[r2SCAN meta-GGA] MgZnC (space group P4₂22): volume = 12.2 Å³/atom
[GW (G₀W₀@r2SCAN)] Mg₄CdHgS₆ (space group P1), on the lattice of Mg4CdHgSe6: calculated smallest direct gap = 3.045 eV
[DFT (PBEsol)] Rh₈Ni (space group I4/mmm): lattice constant a = 7.960 Å, lattice constant c = 3.754 Å, density = 12.31 g/cm³, mean distance to the nearest neighbour = 2.645 Å
[SG4] CSe2 (space group P-3m1) (remark: doubtful: it includes the strain energy of another functional's geometry): formation energy = 1.28 eV/atom
[EAM (force field)] Heusler TiCu₂Al, +2.4% biaxial strain in the (111) plane: volume = 15.1 Å³/atom [experiment: unstrained TiCu2Al (Fm-3m): volume 13.66 Å³/atom (diffraction)]
[MACE-MPA-0 (machine-learned potential)] UCo2In (space group Fm-3m): volume = 17.0 Å³/atom
[HSE06 hybrid DFT] PbZnSTe (space group R3m), at 0.5 GPa: calculated smallest direct gap = 1.175 eV
[HSE06 hybrid DFT] La₆PAs₅ (space group C2/m) (remark: doubtful: it includes the strain energy of another functional's geometry): formation energy = -1.83 eV/atom
[DFT (PBEsol)] Pb₃SnS₄ (space group Cmmm): shear modulus (Hill average) = 32.45 GPa, Young's modulus (Hill average) = 82.51 GPa, Poisson's ratio (Hill average) = 0.271, longitudinal speed of sound in a polycrystal = 3.801 km/s, transverse speed of sound in a polycrystal = 2.129 km/s, elastic Debye temperature = 240.7 K
[DFT (PBEsol)] AgCuAl4 (space group C2/m) (remark: without LO-TO splitting): highest zone-center phonon = 322 cm-1
[r2SCAN meta-GGA] TiCu3 (space group Pm-3m): magnetic moment = 0.42 μB/atom
[r2SCAN meta-GGA] Al3B2As5 (space group I-4m2): hole mass (harmonic mean over directions) = 0.278 m_e
[TPSS] MgLaNi₂Ga₂ (space group P-3m1), +2.4% biaxial strain in the (0001) plane, other dimensions held: density of states within about 0.2 eV of the Fermi level = 0.640 states/eV per atom
[HSE06 hybrid DFT] Cs₂YScO₄ (space group P-3m1): calculated smallest direct gap = 4.403 eV, shear modulus (Hill average) = 46.99 GPa, Young's modulus (Hill average) = 120.4 GPa, elastic constant C11 = 198.9 GPa, elastic constant C12 = 67.26 GPa, elastic constant C13 = 31.93 GPa
[r2SCAN meta-GGA] K₂Li₄SbAs (space group Pmm2), +2.25% biaxial strain in the (001) plane, other dimensions held: mean distance to the nearest neighbour = 2.821 Å, shortest distance from K to its first shell of neighbours = 3.391 Å, longest distance from K to its first shell of neighbours = 3.851 Å
[r2SCAN meta-GGA] CrPt2In (space group P4/mmm), +2.4% biaxial strain in the (001) plane: volume = 16.6 Å³/atom